Calculated properties

Ba4Ge3S9Cl2 [P6_3, #173] | BEEF-vdW | lattice parameter a: 10.049 angstrom | lattice constant c: 12.272 angstrom; vs measured: a = 9.82, c = 12.054 Å (293 K, diffraction)
NaFeO2 (sodium ferrite) [Pna2_1, #33] | HSEsol | lattice parameter a: 5.644 angstrom | cell parameter along the b axis: 7.036 angstrom | lattice constant c: 5.345 angstrom; vs measured: a = 5.672, b = 7.136, c = 5.377 Å (diffraction, on the paper's own axes)
Mn2ZnAs2 [P-3m1], on the r2SCAN structure | PBE0 | calculated smallest valence-to-conduction band separation at the same k-point: 1.85 eV
orthorhombic samarium orthochromite | hybrid DFT (HSE06) | mean atomic volume: 11.2 A^3/atom; vs measured: SmCrO3 (Pm-3m): volume = 11.50 Å³/atom (diffraction)